Simulation summary

formula  symmetry  system  functional  V/N [Å3/atom]  experiment
tetragonal SnCd₂S₄  I-4  -  HSE06+D3  24.4  -
cubic GaBa₂SbO₆  Fm-3m  -  r²SCAN+rVV10  13.0  -
MgAl2Se2S2  R-3m  -  r²SCAN+rVV10  19.6  -
Zr3Pt2P4  P-3m1  -  DFT-r2SCAN  17.8  -
tetragonal SrRaNa₂As₂  P4/nmm  -  r²SCAN+rVV10  29.3  -
NaLi3Cl4  Pm-3m  -  DFT-r2SCAN  18.2  -
hexagonal BiLaCl₆  P-6  -  r²SCAN+rVV10  25.6  -
monoclinic CaSiSe₃  C2/c  -  r²SCAN+rVV10  26.1  -
ThSnTe3  Pnma  -  r²SCAN+rVV10  34.1  -
LiOH  P4/nmm  -  r²SCAN+rVV10  8.5  volume = 9.08 Å³/atom (diffraction)
tetragonal MgCa₂O₂Br₂  I4/mmm  -  DFT-r2SCAN  19.1  -
cubic PtSrSi  P2₁3  -  DFT-r2SCAN  23.0  -
cubic Os₂Er  Fd-3m  -  DFT-r2SCAN  17.6  -
tetragonal Ni₂Pr₂Li  P4/mbm  -  DFT-r2SCAN  21.8  -
cubic Ru₂GeSi  Fm-3m  -  DFT-r2SCAN  13.0  -
LiLaTe2  R-3m  -  r²SCAN+rVV10  31.5  -
monoclinic TlAsSe₂  P2₁  -  DFT-r2SCAN  30.4  TlAsSe2 (P21/c): volume = 27.29 Å³/atom (293 K, diffraction)
orthorhombic SnTi₇Pb₂O₂₀  Cmm2  -  r²SCAN+rVV10  11.2  -
tetragonal AlInO₂  I-42d  -  DFT-HSE06  15.0  -
Li2Si2O5  Ccc2  -  DFT-r2SCAN  11.3  volume = 11.23 Å³/atom (293 K, diffraction)
K2NiF6  Fm-3m  -  r²SCAN+U  14.4  -
tetragonal AlIrBa  P4/nmm  ISPIN = 1  DFT-r2SCAN  26.1  -
hcp Y  P63/mmc  -  DFT-PBE  32.9  volume = 33.18 Å³/atom (diffraction)
orthorhombic SnTlBr₃  Cmcm  -  r²SCAN+rVV10  32.9  -